First-principles data

At the SevenNet-0 (machine-learned potential) level, Ag3POSe3 (space group Cm) shows a Hill shear modulus of 6.90 GPa, a Young's modulus (Voigt–Reuss–Hill average) of 18.98 GPa, a ν (Hill average) of 0.375, a longitudinal sound velocity vl (polycrystalline) of 2.554 km/s, an isotropic aggregate VS of 1.143 km/s and a Debye temperature derived from elastic moduli of 133.3 K.

At the AM05 level, orthorhombic In4P2BiSb (space group Pmm2) (under uniaxial strain of -1% in the [100] direction) (remark: doubtful: the k-mesh, or the interpolation on it, may be too coarse) shows an average volume per atom of 31 Å3/atom.

Experiment gives unstrained La2Sn2O7 (cubic, Fd-3m) an optical gap of 3.93 eV (hydrothermal powder, 13 nm crystallites, from absorption edge, UV-vis diffuse reflectance). At the GW (G0W0@r2SCAN) level, pyrochlore La2Sn2O7 (uniaxial strain ∥ [110]: +3%, transverse dimensions constant) shows a theoretical direct band gap of 4.284 eV.

According to TPSSh, orthorhombic Y2S2Te (space group Immm) has a theoretical direct band gap of 2.841 eV.

At the DFT (r2SCAN) level, orthorhombic ordered TiCoSi0.5Ge0.5 (space group Pmc2_1) (ordering with Pmc21 symmetry, 67% of pairs unlike) shows an average volume per atom of 13 Å3/atom.

According to DFT (r2SCAN), tetragonal TaAgZn6 (space group P4/mmm) has a density of states N(E) averaged over approximately EF ± 0.2 eV of 0.340 states/eV per atom.

According to DFT (r2SCAN), monoclinic Rb4IrO4 (space group C2/m) has a net magnetization of 0.3 μB per atom.

According to HSE06+D3(BJ), trigonal Zr2SnSe6 (space group P-31m) has a theoretical bandgap of 0.5 eV.

At the PBEsol+SOC level, cubic Co7Pt (space group Fm-3m) (under biaxial strain of +2% in the (001) plane) shows a theoretical bandgap of 0.0 eV.

At the PET-MAD-S 1.6 (machine-learned potential) level, monoclinic ordered Zn0.375Hg0.625Se0.5Te0.5 (space group Cm) (ordering with P1 symmetry, 58% of pairs unlike) shows an E_rel (reference: Cm ordering, 58% unlike pairs) of -0.038 meV atom⁻¹.

At the hybrid DFT (HSE06) level, monoclinic ZrWSe4 (space group P2/m) (remark: doubtful: it includes the strain energy of another functional's geometry) shows a ΔEf of -0.8 eV atom⁻¹.

At the optB88-vdW level, orthorhombic WMo2CrC4 (space group Amm2) shows a density of states N(E) averaged over approximately EF ± 0.4 eV of 0.269 states/eV per atom.

At the DFT (PBEsol) level, orthorhombic ordered Mg0.25Zn0.75S0.5Se0.5 (space group Cmm2) shows an average volume per atom of 22 Å3/atom.

According to r2SCAN+rVV10, trigonal Mg2Y3Sn (space group P-3m1) has a density of states N(E) averaged over approximately EF ± 0.2 eV of 0.597 states/eV per atom.

Experimentally, SrO (Fm-3m) has a volume of 14.99 Å³/atom (diffraction). At the rigid-ion Morse (force field) level, rock-salt SrO (space group Fm-3m) shows an average volume per atom of 17 Å3/atom.

At the vdW-DF-cx level, monoclinic ordered ZrI0.5Cl0.5Br2 (space group Cm) (ordering with Cm symmetry, 67% of pairs unlike) (remark: doubtful: it includes the strain energy of another functional's geometry) shows a ΔEf of -1.8 eV atom⁻¹.

At the DFT (r2SCAN) level, monoclinic Zr4PdPt3Ge4 (space group Pm) shows a lattice parameter a of 6.696 angstrom, a cell parameter along the b axis of 3.983 angstrom, a c lattice constant of 7.705 angstrom, a ρ of 10.89 g/cc, a mean nearest-neighbor separation of 2.619 angstrom and a conventional unit-cell parameter β of 90.17 degrees.

According to DFT (PBEsol), trigonal Sc3UCo6Ge2 (space group P3m1) (under biaxial strain of +1% in the (0001) plane) has a density of states N(E) averaged over approximately EF ± 0.4 eV of 1.085 states/eV per atom, a ΔE vs. the undeformed cell of 2.430 meV atom⁻¹ and a mean in-plane stress σ∥ (positive = tensile) of 2.730 GPa.

According to HISS, Ta2Se3 (space group P21/m) (-1.5% biaxial strain in the (001) plane) has a density of states N(E) averaged over approximately EF ± 0.2 eV of 0.270 states/eV per atom, a ΔE vs. the undeformed cell of 4.439 meV atom⁻¹ and a mean in-plane stress σ∥ (positive = tensile) of -2.031 GPa.

At the DFT (r2SCAN) level, trigonal NbMoSnC (space group P-3m1) shows a density of states N(E) averaged over approximately EF ± 0.2 eV of 0.546 states/eV per atom.

According to MACE-MPA-0 (machine-learned potential), orthorhombic PtZn7Ag (space group Fmm2) has a ΔEf of -0.2 eV atom⁻¹.

At the DFT (PBEsol) level, rhombohedral VCo2Si3 (space group R3m) shows a ΔEf of -0.6 eV atom⁻¹.

According to DFT (r2SCAN), Ge5Si2 (space group R3m) has a lattice parameter a of 3.960 angstrom, a c lattice constant of 67.86 angstrom, a ρ of 4.533 g/cc, a mean nearest-neighbor separation of 2.412 angstrom, a shortest Ge–neighbor distance in the first coordination shell of 2.396 angstrom and a longest Ge–X distance (X = first-shell neighbor) of 2.459 angstrom.

At the DFT (r2SCAN) level, orthorhombic ordered CdSe0.125Te0.875 (space group Pmm2) shows a me* of 0.09 m₀.

According to hybrid DFT (HSE06), In2AlPAs2 (space group Pm) (-1% uniaxial strain along [001]) has a theoretical direct band gap of 1.175 eV.

According to HISS, tetragonal CrW2CN2 (space group I4/mmm) has a theoretical bandgap of 0.0 eV.

According to hybrid DFT (HSE06), hexagonal Mg2CoAl (space group P6_3/mmc) has a theoretical bandgap of 0.0 eV.

According to RPA@PBEsol, cubic W2CrMn (space group Fm-3m) (remark: doubtful: it includes the strain energy of another functional's geometry) has a ΔEf of 0.1 eV atom⁻¹.

At the DFT (r2SCAN) level, tetragonal TaVCo (space group P4/nbm) shows a ΔEf of -0.1 eV atom⁻¹.

According to DFT (PBEsol), ilmenite-type ZnSnO3 (space group R-3) (under uniaxial strain of +0.5% in the [0001] direction) has a hole effective mass (harmonic mean over directions) of 2.485 m₀, a ΔE vs. the undeformed cell of 0.103 meV atom⁻¹ and a uniaxial stress (tension positive) of 0.836 GPa.

According to PET-OMat-S (machine-learned potential), cubic Sc3GeN (space group Pm-3m) (under 12 GPa pressure) has an average volume per atom of 15 Å3/atom.

At the DFT (LDA) level, C5H8S3 (space group C2/c) shows a me* of 2.28 m₀.